With GGA-PBE, we obtain for NbTi3O8 (niobium titanium oxide) in C222 (+1% biaxial strain in the (001) plane, other dimensions held) a maximum atom-resolved spin moment of 0.128 μB, an energy difference ΔE with respect to the unstrained lattice of 2.507 meV per atom and a mean in-plane stress σ_∥ (positive = tensile) of 3.499 GPa. As measured, unstrained AgCl (cerargyrite, Fm-3m) has a static permittivity of 12.3. Calculations on NaCl-type AgCl (-3% biaxial strain in the (110) plane) with GGA-PBEsol yield an ε_s of 13. Experiment gives unstrained MoP (P-6m2) a highest zone-centre phonon of 409 cm⁻¹ (single crystal, Raman at room temperature). With SevenNet-l3i5 (machine-learned potential), we obtain for hexagonal MoP (-1% biaxial strain in the (10-10) plane) (remark: without LO-TO splitting) a top zone-centre optical mode of 376 1/cm. With GGA-PBE, we obtain for Cr2Cl5 (chromium chloride) in C2/c (remark: doubtful: the gap is so narrow that the bands may be inverted) a harmonic average of the effective mass of holes over crystal directions of 2.033 m_e. With GGA-PBEsol, we obtain for the Ni-Pd compound NiPd in R-3m a density of 10.76 g/cm3, an average nearest-neighbour interatomic distance of 2.589 Å, an a of 2.655 Å, a lattice parameter c of 12.52 Å and an average nearest-neighbor distance at the 12-coordinate Pd site of 2.622 Å. Calculations on the W-Ru compound WRu3 in Pm-3m with r2SCAN+rVV10 yield an incompressibility of 342 GPa. With EAM (force field), we obtain for tetrataenite (FeNi) (+0.5% biaxial strain in the (001) plane) (remark: without LO-TO splitting) a top zone-centre optical mode of 515 1/cm. With GGA-PBE, we obtain for WTiO4 (tungsten titanium oxide) in Cmmm (+3% biaxial strain in the (010) plane, other dimensions held) an electronic density of states near the Fermi level (within about 0.2 eV) of 0.710 states/eV per atom. Calculations on Ti5V3Si8 (titanium vanadium silicide) in Cmmm (+3% uniaxial strain along [001], other dimensions held) with LDA yield an electronic density of states near the Fermi level (within about 0.4 eV) of 0.768 states/eV per atom. With optB88-vdW, we obtain for 1T-TiSe2 in P-3m1 (at 2 GPa) an electronic density of states near the Fermi level (within about 0.2 eV) of 0.287 states/eV per atom and a ⟨v_F⟩ of 3.747 10⁵ m/s. Calculations on KCrH3 in Pm-3m with PET-OMat-S (machine-learned potential) (remark: without LO-TO splitting) yield a top zone-centre optical mode of 1012 1/cm. With MACE-MPA-0 (machine-learned potential), we obtain for cubic CsPbF3 in Pm-3m (+2% biaxial strain in the (001) plane) a lowest zone-center optical phonon frequency (negative if imaginary) of -52.94 1/cm.